Calculated properties

- B4N3P (P-6m2): GFN1-xTB (tight binding) (remark: doubtful: it relaxed to a cell whose proportions differ from the given one's by over 8%; without LO-TO splitting) top zone-centre optical mode 1739 1/cm
- calcium bismuth iodide (CaBiI) (Fmmm): PET-OMat-S (machine-learned potential) (remark: without LO-TO splitting) top zone-centre optical mode 186 1/cm
- tungsten vanadium sulfide (WVS4), two-dimensional (2D) nanosheet: SevenNet-0 (machine-learned potential) (remark: without LO-TO splitting) top zone-centre optical mode 394 1/cm
- chalcopyrite CuInSe2, (001) in-plane biaxial strain of -0.75%: PBEsol (remark: without LO-TO splitting) top zone-centre optical mode 214 1/cm; vs experiment: unstrained CuInSe2 (I-42d): highest zone-centre phonon 212 cm⁻¹ (unpolarised far-infrared reflectivity)
- cesium indium bismuth fluoride (Cs2InBiF6) (Fm-3m): PBEsol (remark: without LO-TO splitting) top zone-centre optical mode 419 1/cm
- lithium fluoride (LiF) (Fm-3m), (001) in-plane biaxial strain of +1%: RPBE+D3 (remark: without LO-TO splitting) top zone-centre optical mode 275 1/cm; vs experiment: unstrained LiF (Fm-3m): highest zone-centre phonon 305.2 cm⁻¹
- BaGa2H2 (P-3m1): PBEsol (remark: without LO-TO splitting) top zone-centre optical mode 1397 1/cm
- CuS (P42/mmc), at 10 GPa: PET-MAD-S 1.6 (machine-learned potential) (remark: without LO-TO splitting) top zone-centre optical mode 405 1/cm; vs experiment: CuS (P63/mmc): highest zone-centre phonon 475 cm⁻¹ (film, Raman spectroscopy)
- FeCoPtNi intermetallic (Pmmm): EAM (force field) (remark: without LO-TO splitting) top zone-centre optical mode 278 1/cm
- ZrSi2 (Fddd): PBE (remark: without LO-TO splitting) top zone-centre optical mode 366 1/cm
- Ca3In intermetallic (Fm-3m), (111) in-plane biaxial strain of +1.5%: CHGNet 0.3.0 (machine-learned potential) (remark: without LO-TO splitting) top zone-centre optical mode 161 1/cm
- B1 ZnO: r2SCAN (remark: without LO-TO splitting) top zone-centre optical mode 231 1/cm; vs experiment: ZnO (P63mc): highest zone-centre phonon 552 cm⁻¹ (the silent B1 mode, at 10 K, by inelastic neutron scattering, on a single crystal)
- ZnAg7 intermetallic (Pmm2): MACE-MPA-0 (machine-learned potential) (remark: without LO-TO splitting) top zone-centre optical mode 151 1/cm
- GeCuPF (P4/mmm): PBEsol (remark: without LO-TO splitting) top zone-centre optical mode 405 1/cm
- Ag2CaNI (P4/mmm): PBE (remark: without LO-TO splitting) top zone-centre optical mode 376 1/cm
- RuRhAl2 (P4/mmm): MACE-MPA-0 (machine-learned potential) (remark: without LO-TO splitting) top zone-centre optical mode 358 1/cm
- K2ClI (R-3m): MACE-MPA-0 (machine-learned potential) (remark: without LO-TO splitting) top zone-centre optical mode 129 1/cm
- Ag2TaNbO6 (R-3): SevenNet-l3i5 (machine-learned potential) (remark: without LO-TO splitting) top zone-centre optical mode 867 1/cm
- YAuAl intermetallic (F-43m): PBE (remark: without LO-TO splitting) top zone-centre optical mode 202 1/cm
- PbCdSSe (R3m): PBE (remark: without LO-TO splitting) top zone-centre optical mode 277 1/cm
- In4Sb3P (P-43m): optB88-vdW (remark: without LO-TO splitting) top zone-centre optical mode 262 1/cm
- Cd2SSe (P-4m2), ε_[100] = -1%, uniaxial: PBEsol+D3 (remark: without LO-TO splitting) top zone-centre optical mode 272 1/cm
- Ru3Mo5 intermetallic (C2/m): PET-MAD-S 1.6 (machine-learned potential) (remark: without LO-TO splitting) top zone-centre optical mode 246 1/cm
- indium gallium aluminum arsenide (InGaAlAs3) (P3m1): PET-MAD-S 1.6+D3(BJ) (machine-learned potential) (remark: without LO-TO splitting) top zone-centre optical mode 370 1/cm
- InGaAsSb (Pmm2), +3% biaxial strain in the (001) plane: PBEsol (remark: without LO-TO splitting) top zone-centre optical mode 211 1/cm
- Ti3Al intermetallic (P63/mmc), (0001) in-plane biaxial strain of -1.5%: r2SCAN (remark: without LO-TO splitting) top zone-centre optical mode 337 1/cm
- NbMo (Cmmm), +1.5% biaxial strain in the (100) plane: PBE (remark: without LO-TO splitting) top zone-centre optical mode 227 1/cm
- 3R-MoTe2 (R3m): rVV10 (remark: without LO-TO splitting) top zone-centre optical mode 269 1/cm; vs experiment: MoTe2 (P63/mmc): highest zone-centre phonon 290 cm⁻¹ (micro-Raman)
- InGa2P2Sb (I-4m2): PET-OMat-S (machine-learned potential) (remark: without LO-TO splitting) top zone-centre optical mode 315 1/cm
- Al2AsSb (R3m), +2% uniaxial strain along [11-20]: PBEsol (remark: without LO-TO splitting) top zone-centre optical mode 353 1/cm
- Cd2AsCl (R3m), (0001) in-plane biaxial strain of +1.6%: PET-OMAD-S (machine-learned potential) (remark: without LO-TO splitting) top zone-centre optical mode 211 1/cm
- GeBiSbTe4, two-dimensional (2D) nanosheet: PBEsol (remark: without LO-TO splitting) top zone-centre optical mode 173 1/cm